Q: What does PBE give for GaIn3O6 (Cm)?
A: The unit-cell parameter a is 11.63 Å, the length of lattice vector b is 3.299 Å, the cell length c is 7.183 Å, the mass density is 6.383 g/cm3, the average distance from each atom to its closest neighbor is 2.033 Å and the angle β between the conventional lattice vectors a and c is 105.6 degrees.

Q: What does PBEsol give for ordered Sn0.2Si0.3Ge0.5 (C2) (-2% uniaxial strain along [100])?
A: The unit-cell parameter a is 12.56 Å, the length of lattice vector b is 5.800 Å, the cell length c is 8.959 Å, the mass density is 4.830 g/cm3, the average distance from each atom to its closest neighbor is 2.436 Å and the minimum first-shell distance around Sn is 2.607 Å.

In experiments on NbCrN (P4/nmm), a = 3.029, c = 7.36 Å (powder X-ray diffraction).
Q: What does PBE give for Z-phase NbCrN?
A: The unit-cell parameter a is 3.022 Å, the cell length c is 7.365 Å, the mass density is 7.844 g/cm3, the average distance from each atom to its closest neighbor is 2.070 Å, the minimum first-shell distance around Nb is 2.154 Å and the first-shell Nb bond distance (max.) is 2.317 Å.

Task: estimate the PBE+U result for Li2EuGaF7 (Imma).
Answer: unit-cell parameter a 7.550 Å, length of lattice vector b 10.68 Å and cell length c 6.941 Å

Q: What does PBE give for KLaTi2O6 (Pmm2) (-1.2% uniaxial strain along [001])?
A: The unit-cell parameter a is 3.933 Å, the length of lattice vector b is 7.879 Å, the cell length c is 3.953 Å, the mass density is 5.012 g/cm3, the average distance from each atom to its closest neighbor is 2.076 Å and the minimum first-shell distance around Ti is 1.877 Å.

Task: estimate the PBE result for Ti4B3C (Pm).
Answer: unit-cell parameter a 4.537 Å, length of lattice vector b 2.985 Å, cell length c 6.065 Å, mass density 4.769 g/cm3, average distance from each atom to its closest neighbor 2.045 Å and angle β between the conventional lattice vectors a and c 90.00 degrees

Q: What does rev-vdW-DF2 give for ordered Sn0.5Ge0.5O (Cm)?
A: The unit-cell parameter a is 4.949 Å, the length of lattice vector b is 4.592 Å, the cell length c is 11.67 Å, the mass density is 5.598 g/cm3, the average distance from each atom to its closest neighbor is 2.055 Å and the angle β between the conventional lattice vectors a and c is 91.49 degrees.

Q: What does PBE give for a 2D form of GaS?
A: The unit-cell parameter a is 3.653 Å, the average distance from each atom to its closest neighbor is 2.374 Å, the thickness between the outermost atoms is 4.654 Å, the minimum first-shell distance around Ga is 2.374 Å and the first-shell Ga bond distance (max.) is 2.474 Å.